CuHg2AlSe4 [No. 121]
functional: B3PW91
computed smallest valence-to-conduction band gap at the same k-point: 1.110 eV

K2Li2HfS4 [No. 12], applied [010]–[001] shear of +3.38%
functional: AM05
computed smallest valence-to-conduction band gap at the same k-point: 1.477 eV

RuP4 [C2221]
functional: HSE12s+SOC
computed smallest valence-to-conduction band gap at the same k-point: 1.883 eV
experiment: RuP4 (r, CdP4 type, P21/c): band gap = 0.38 eV (powder, 300 to 500 K, thermal gap, twice the resistivity activation energy, resistivity vs temperature)

RaSnH6 [No. 148]
functional: DFT-HSE06
computed smallest valence-to-conduction band gap at the same k-point: 3.432 eV
polycrystalline shear modulus in the Voigt-Reuss-Hill approximation: 17.49 GPa
VRH-averaged elastic modulus E: 42.66 GPa
C11: 51.96 GPa
C12: 7.48 GPa
C13: 3.01 GPa

Mg6GeO8 [No. 225], -0.8% equibiaxial strain in (001)
functional: DFT-HSE06
computed smallest valence-to-conduction band gap at the same k-point: 6.296 eV
directionally averaged hole effective mass (harmonic mean): 1.464 m₀
ΔE vs. the undeformed cell: 1.318 meV atom⁻¹
direction-averaged in-plane stress σip (positive for tension): -2.540 GPa

Ag2BiScSe4 [Amm2]
functional: DFT-PBEsol
computed smallest valence-to-conduction band gap at the same k-point: 0.690 eV

ordered Ga0.5Al0.5N [No. 186]
functional: DFT (LDA)
computed smallest valence-to-conduction band gap at the same k-point: 2.707 eV

wolframite-type InVO4 [No. 13], +2.4% equibiaxial strain in (001)
functional: r2SCAN0
computed smallest valence-to-conduction band gap at the same k-point: 4.031 eV

SiO2 [P212121], +2% biaxial strain in the (010) plane, other dimensions held
functional: DFT-HSE06
computed smallest valence-to-conduction band gap at the same k-point: 7.447 eV
experiment: unstrained SiO2 (P42/mnm): optical gap = 8.75 eV (single crystal, 290 K, optical absorption threshold)

C9H9ClO3 [P21], at 1 GPa
functional: RS-DDH
computed smallest valence-to-conduction band gap at the same k-point: 5.815 eV

ZnGa2GeN4 [No. 121]
functional: M11
computed smallest valence-to-conduction band gap at the same k-point: 8.458 eV
experiment: ZnGa2GeN4 (alloy, P63mc): band gap = 3.02 eV

MgAg2SiTe4 [No. 121], uniaxial strain ε = -1% along [110]
functional: DFT-HSE06
computed smallest valence-to-conduction band gap at the same k-point: 1.407 eV
directionally averaged hole effective mass (harmonic mean): 0.314 m₀
ΔE vs. the undeformed cell: 0.445 meV atom⁻¹
uniaxial stress (tension positive): -0.433 GPa

ordered GaP0.5As0.5 [No. 156]
functional: HSEsol
computed smallest valence-to-conduction band gap at the same k-point: 1.554 eV
experiment: GaP0.5As0.5 (alloy, F-43m): smallest direct gap = 2.04 eV (polycrystal, 1e+17 carriers per cm³, 300 K, electroreflectance)

NaLi2InF6 [No. 146]
functional: DFT-HSE06
computed smallest valence-to-conduction band gap at the same k-point: 7.701 eV

InGaO3 [No. 36]
functional: HSE06+D3
computed smallest valence-to-conduction band gap at the same k-point: 3.537 eV
experiment: InGaO3 (β-Ga2O3 type, C2/m): band gap = 3.3 eV (approximate)

VNO5 [No. 129]
functional: HSE06+D3
computed smallest valence-to-conduction band gap at the same k-point: 3.176 eV
median optical transition energy: 7.887 eV

Cs2MgIBr3 [No. 71], at 1.5 gigapascals
functional: DFT-r2SCAN
computed smallest valence-to-conduction band gap at the same k-point: 4.516 eV

stibnite (Sb2S3), applied [001]–[010] shear of +2.25%
functional: CAM-B3LYP
computed smallest valence-to-conduction band gap at the same k-point: 4.515 eV
experiment: unstrained Sb2S3 (Pnma): smallest direct gap = 1.72 eV (single crystal, direct, optical absorption)

4H-Ge
functional: HSEsol
computed smallest valence-to-conduction band gap at the same k-point: 0.575 eV

C4MnNSe5 [No. 15]
functional: r2SCANh
computed smallest valence-to-conduction band gap at the same k-point: 1.688 eV

SrPbO3 [I4/mcm], on the lattice of SrRuO3
functional: HSE12s
computed smallest valence-to-conduction band gap at the same k-point: 2.391 eV
experiment: unstrained SrPbO3 (Pnma): band gap = 1.76 eV (optical)

layered LiCoO2
functional: PBE0
computed smallest valence-to-conduction band gap at the same k-point: 5.074 eV

C13H16Ru [No. 2]
functional: HSE06+D3(BJ)
remark: doubtful: the cell isn't fully relaxed
computed smallest valence-to-conduction band gap at the same k-point: 4.338 eV

SrTiO3 [P4mm]
functional: DFT-HSE06
computed smallest valence-to-conduction band gap at the same k-point: 3.690 eV
experiment: SrTiO3 (Pm-3m): smallest direct gap = 3.85 eV (spectroscopic ellipsometry at room temperature)

PbGe3Se2Te2 [No. 42], using the Sn3PbSe2Te2 cell parameters
functional: HISS
computed smallest valence-to-conduction band gap at the same k-point: 1.096 eV
directionally averaged hole effective mass (harmonic mean): 0.254 m₀

GeHBr3 [No. 173]
functional: revM06
computed smallest valence-to-conduction band gap at the same k-point: 6.612 eV

stannite-type Cu2ZnSiTe4
functional: DFT-HSE06
computed smallest valence-to-conduction band gap at the same k-point: 1.175 eV
experiment: band gap = 1.47 eV (tetragonal)

K2NaYCl6 [No. 148], -1.5% equibiaxial strain in (0001)
functional: LDA (VWN)
computed smallest valence-to-conduction band gap at the same k-point: 5.064 eV

BaBiCuS3 [No. 63]
functional: DFT-HSE06
computed smallest valence-to-conduction band gap at the same k-point: 2.426 eV

S [No. 14], uniaxial strain ∥ [001]: -3.6%, transverse dimensions constant
functional: HSE06+D3
computed smallest valence-to-conduction band gap at the same k-point: 3.564 eV
ΔE vs. the undeformed cell: 1.314 meV atom⁻¹
uniaxial stress (tension positive): -0.357 GPa

ordered In0.875Al0.125As [No. 38]
functional: HSE12
computed smallest valence-to-conduction band gap at the same k-point: 0.926 eV

HfS2I2 [No. 2], using the HfSe2I2 cell parameters
functional: revM06
computed smallest valence-to-conduction band gap at the same k-point: 4.032 eV